Calculated properties

1. ordered Ga0.4Al0.6As (space group R3m), (10-10) plane strained biaxially by -1.5%: PBE hole mass (harmonic mean over directions) 0.152 m_e, energy relative to the unstrained cell 4.773 meV/atom, mean in-plane stress, positive in tension -2.142 GPa
2. MnFePt (space group Fmm2), -3% uniaxial strain along [001]: PET-OMat-S (machine-learned potential) volume 14.1 Å³/atom
3. Nb2Ti2CN3 (space group Pmmm): PBEsol density of states within about 0.2 eV of the Fermi level 0.399 states/eV per atom
4. MgGeSn2N4 (space group C2), +3% [001]/[010] shear strain: HSE06@PBE computed band gap 1.51 eV
5. ordered Hf0.5Zr0.5S2, isolated sheet, uniaxial strain ε_xx = +1.2%, x ∥ shortest lattice vector: LDA energy relative to the unstrained cell 1.379 meV/atom, uniaxial stress, positive in tension 0.981 N/m
6. tantalum carbide (space group R3m): PBEsol volume 13.9 Å³/atom; vs expt.: TaC (Fm-3m): volume 11.04 Å³/atom (diffraction)
7. ordered Mg0.25Cd0.75Te (space group Pm): HSE06 computed band gap 1.94 eV
8. Ge2Ga2O5 (space group P-3m1): LDA hole mass (harmonic mean over directions) 1.036 m_e
9. NaCl-type gadolinium bismuthide, (111) plane strained biaxially by +0.8%: PBEsol largest spin moment on one atom 6.779 μB, energy relative to the unstrained cell 0.826 meV/atom, mean in-plane stress, positive in tension 0.633 GPa
10. PbSnS2 (lead tin sulfide) (space group R-3m): PET-MAD-S 1.6 (machine-learned potential) volume 25.8 Å³/atom
11. Mn-Fe-Pt-Ni compound MnFe2Pt4Ni5 (space group P4mm), under uniaxial strain of -3% in the [001] direction: PBEsol volume 12.4 Å³/atom
12. TiTaNbN3 (space group Pmm2), -1% uniaxial strain along [001]: LDA computed band gap 0.00 eV
13. KSbN2O8 (space group R-3), (0001) plane strained biaxially by +3%: GLLB-SC computed band gap 3.87 eV
14. ordered Cd0.75Zn0.25Te0.5Se0.5 (space group Cmm2): Stillinger-Weber (force field) volume 29.3 Å³/atom
15. Co5Ni (space group P2/m): PBEsol shortest distance from Co to its first shell of neighbours 2.432 Å, longest distance from Co to its first shell of neighbours 2.461 Å
16. Pb3Se2Te (space group C2/c): MACE-MPA-0 (machine-learned potential) energy relative to the C2/m order 3.250 meV/atom
17. CuPt-ordered InGaP2 (space group R3m), at 4.5 GPa: PET-OMat-S+D3(BJ) (machine-learned potential) volume 21.6 Å³/atom
18. MoVN2 (molybdenum vanadium nitride) (space group P4/mmm), pressure: 20 GPa: PET-OMAD-S (machine-learned potential) volume 8.7 Å³/atom
19. CdMn3Se4 (cadmium manganese selenide) (space group P3m1), (0001) plane strained biaxially by +2.4%: PBE lattice constant a 4.356 Å, lattice constant c 13.38 Å, density 4.481 g/cm³, mean distance to the nearest neighbour 2.587 Å, shortest distance from Se to its first shell of neighbours 2.557 Å, longest distance from Se to its first shell of neighbours 2.695 Å
20. ZrHf2Ge2O10 (space group R3m): PBEsol computed band gap 1.50 eV
21. Pb2TiSnO6 (space group Fm-3m), +1% uniaxial strain along [001]: PBE density 8.457 g/cm³, mean distance to the nearest neighbour 2.159 Å, shortest distance from Sn to its first shell of neighbours 2.067 Å, longest distance from Sn to its first shell of neighbours 2.090 Å, mean transverse strain -0.284 %
22. TaNbV2O10 (space group Pm): HSEsol computed smallest direct gap 2.372 eV
23. CoPtNi2Si4 (space group Pm), +1% uniaxial strain along [001]: r2SCAN volume 12.7 Å³/atom
24. LaBi2FeO6 (space group R3), at 5 GPa: PBEsol net magnetic moment 0.50 μB/atom
25. CSi7 (space group Amm2), (100) plane strained biaxially by +2.4%: MACE-MPA-0 (machine-learned potential) volume 18.3 Å³/atom
26. HfMo3N4 (hafnium molybdenum nitride) (space group Cmmm): PBE volume 10.6 Å³/atom
27. LuTlTe2 (lutetium thallium telluride) (space group I4/mcm): r2SCAN volume 35.7 Å³/atom
28. ordered Hf0.5Ti0.5Si0.5Ge0.5 (space group Pmm2), pressure: 4 GPa: MACE-MPA-0 (machine-learned potential) (remark: doubtful) volume 16.4 Å³/atom
29. rutile TiO2 (space group P42/mnm), +1.5% uniaxial strain along [001]: PBEsol mean transverse strain -0.515 %
30. tetrataenite (NiFe), under uniaxial strain of -2% in the [110] direction: PET-OMat-S (machine-learned potential) volume 11.1 Å³/atom; vs expt.: unstrained NiFe (P4/mmm): volume 11.49 Å³/atom (diffraction)
31. InSc5N6 (indium scandium nitride) (space group Cm): rev-vdW-DF2 mean electron effective mass 0.55 m_e
32. ordered Ta0.5Nb0.5Ru (space group P4/mmm), (001) plane strained biaxially by -1.6%: PET-OMat-S (machine-learned potential) energy relative to the unstrained cell 7.978 meV/atom, mean in-plane stress, positive in tension -4.965 GPa